DFT results

PtNi3SiGe3 [Pm], -2% biaxial strain in the (001) plane by DFT (PBEsol) => unit-cell edge length a 5.255 Å, cell length b 3.406 Å, c 5.952 Å, crystallographic density D_x 9.619 g/cm^3, avg. NN distance r_NN 2.330 Å, shortest bond length from Si to its first coordination sphere 2.227 Å
scheelite-type NaO4I [No. 88], P = 6 GPa by DFT (PBE) => unit-cell edge length a 5.198 Å, c 11.47 Å, crystallographic density D_x 4.585 g/cm^3, avg. NN distance r_NN 1.899 Å, shortest bond length from I to its first coordination sphere 1.795 Å, maximum first-shell bond length around iodine 1.795 Å [experimental value: NaO4I (tetragonal, I41/a) at ambient pressure: a = 5.331, c = 11.954 Å, density = 4174 kg/m³, or 4.174 g/cm³ (298 K)]
TaVH [No. 8] by DFT (PBEsol) => unit-cell edge length a 4.601 Å, cell length b 3.215 Å, c 4.477 Å, crystallographic density D_x 11.68 g/cm^3, avg. NN distance r_NN 1.827 Å, angle β between the conventional lattice vectors a and c 90.20 deg
ReMoO6 [No. 123], (001) biaxial strain, ε = +0.8% by DFT (PBEsol) => unit-cell edge length a 3.806 Å, c 7.552 Å, crystallographic density D_x 5.740 g/cm^3, avg. NN distance r_NN 1.888 Å, shortest bond length from Mo to its first coordination sphere 1.903 Å, maximum first-shell bond length around molybdenum 1.914 Å
ordered Sn0.25Si0.25Ge0.5 [No. 160], (0001) biaxial strain, ε = +3% by DFT (PBE) => unit-cell edge length a 4.301 Å, c 20.30 Å, crystallographic density D_x 4.475 g/cm^3, avg. NN distance r_NN 2.523 Å, shortest bond length from Si to its first coordination sphere 2.428 Å, maximum first-shell bond length around silicon 2.582 Å
Ag4CrSnO6 [No. 182] by PBE+U => unit-cell edge length a 5.595 Å, c 12.63 Å
V2Ni3C6 [No. 65] by DFT (PBE) => unit-cell edge length a 6.474 Å, cell length b 7.586 Å, c 4.002 Å
CuAgCl2 [No. 115], P = 3 GPa by DFT (PBEsol) => unit-cell edge length a 3.591 Å, c 6.254 Å, crystallographic density D_x 4.990 g/cm^3, avg. NN distance r_NN 2.319 Å, shortest bond length from Cl to its first coordination sphere 2.252 Å, maximum first-shell bond length around chlorine 2.519 Å
ordered PbTe0.5S0.5 [No. 166], uniaxially strained by -1% along [11-20] by DFT (PBEsol) => unit-cell edge length a 4.353 Å, c 21.39 Å, crystallographic density D_x 8.201 g/cm^3, avg. NN distance r_NN 3.021 Å, shortest bond length from Pb to its first coordination sphere 2.966 Å, maximum first-shell bond length around lead 3.187 Å
LuGaO3 [P63/mmc], -3.6% uniaxial strain along [1-100] by DFT (PBEsol) => unit-cell edge length a 3.335 Å, c 11.73 Å, crystallographic density D_x 8.408 g/cm^3, avg. NN distance r_NN 1.976 Å, shortest bond length from Ga to its first coordination sphere 1.922 Å, maximum first-shell bond length around gallium 1.956 Å [experimental value: unstrained LuGaO3 (phase not stated): density = 8.8 g/cm³]
ordered LiFeP0.5As0.5 [No. 99], spin-paired calculation by DFT (PBE) => unit-cell edge length a 3.740 Å, c 5.990 Å, crystallographic density D_x 4.588 g/cm^3, avg. NN distance r_NN 2.382 Å
Sb2PI [P3m1], at 1.5 GPa by r²SCAN+D3(BJ) => unit-cell edge length a 3.925 Å, c 24.64 Å, crystallographic density D_x 6.081 g/cm^3, avg. NN distance r_NN 2.859 Å, shortest bond length from Sb to its first coordination sphere 2.635 Å, maximum first-shell bond length around antimony 3.266 Å
ordered Sn0.125Si0.375Ge0.5 [No. 215], (111) biaxial strain, ε = -2.25% by DFT (PBEsol) => unit-cell edge length a 5.623 Å, crystallographic density D_x 4.613 g/cm^3, avg. NN distance r_NN 2.410 Å, shortest bond length from Ge to its first coordination sphere 2.389 Å, maximum first-shell bond length around germanium 2.562 Å
ordered Hf0.25Zr0.5Ti0.25O2 [No. 35], (001) biaxial strain, ε = +2.4% by DFT (PBE) => unit-cell edge length a 6.973 Å, cell length b 6.984 Å, c 6.287 Å, crystallographic density D_x 5.822 g/cm^3, avg. NN distance r_NN 2.044 Å, shortest bond length from Hf to its first coordination sphere 2.085 Å
Li2ZnVO4 [No. 187] by DFT (PBE) => unit-cell edge length a 3.397 Å, c 8.326 Å, crystallographic density D_x 3.875 g/cm^3, avg. NN distance r_NN 1.907 Å
LaCr12C6 [No. 166] by DFT (PBE) => unit-cell edge length a 9.485 Å, c 7.690 Å
PtNiGeSi [No. 6], (010) biaxial strain, ε = +2% by DFT (PBE) => unit-cell edge length a 5.543 Å, cell length b 3.491 Å, c 6.131 Å, crystallographic density D_x 9.924 g/cm^3, avg. NN distance r_NN 2.386 Å, shortest bond length from Ni to its first coordination sphere 2.295 Å
InAlS3 [No. 161] by DFT (PBE) => unit-cell edge length a 6.369 Å, c 17.02 Å, crystallographic density D_x 3.965 g/cm^3, avg. NN distance r_NN 2.445 Å, shortest bond length from S to its first coordination sphere 2.416 Å, maximum first-shell bond length around sulfur 2.715 Å
Ba2FeNbO6 [No. 123], (110) biaxial strain, ε = -2% by DFT (PBEsol) (remark: not the ground state) => unit-cell edge length a 3.978 Å, c 8.096 Å, crystallographic density D_x 6.734 g/cm^3, avg. NN distance r_NN 2.126 Å, shortest bond length from O to its first coordination sphere 1.953 Å, maximum first-shell bond length around oxygen 2.095 Å
Ru3CoSi6 [No. 116] by DFT (PBE) => unit-cell edge length a 5.566 Å, c 8.789 Å
KFe2As2 [No. 139] by DFT (PBE) => unit-cell edge length a 3.732 Å, c 14.32 Å, crystallographic density D_x 5.007 g/cm^3, avg. NN distance r_NN 2.562 Å [experimental value: a = 3.842, c = 13.861 Å (ThCr2Si2 type, X-ray diffraction)]
MoWN2 [P-6m2], P-6m2 order with 8% unlike pairs by r2SCAN meta-GGA => unit-cell edge length a 2.861 Å, c 17.25 Å, crystallographic density D_x 12.54 g/cm^3, avg. NN distance r_NN 2.176 Å
MgSn3O4 [No. 99], P = 6 GPa by PBE+D3(BJ) => unit-cell edge length a 3.825 Å, c 8.206 Å, crystallographic density D_x 6.146 g/cm^3, avg. NN distance r_NN 2.123 Å, shortest bond length from Mg to its first coordination sphere 1.961 Å, maximum first-shell bond length around magnesium 1.961 Å
layered perovskite Na2La2Ti3O10, (001) biaxial strain, ε = +3% by DFT (PBEsol) => unit-cell edge length a 3.944 Å, c 27.75 Å, crystallographic density D_x 4.827 g/cm^3, avg. NN distance r_NN 2.011 Å, shortest bond length from O to its first coordination sphere 1.735 Å, maximum first-shell bond length around oxygen 2.007 Å [experimental value: unstrained Na2La2Ti3O10 (I4/mmm): a = 3.835, c = 28.574 Å (diffraction)]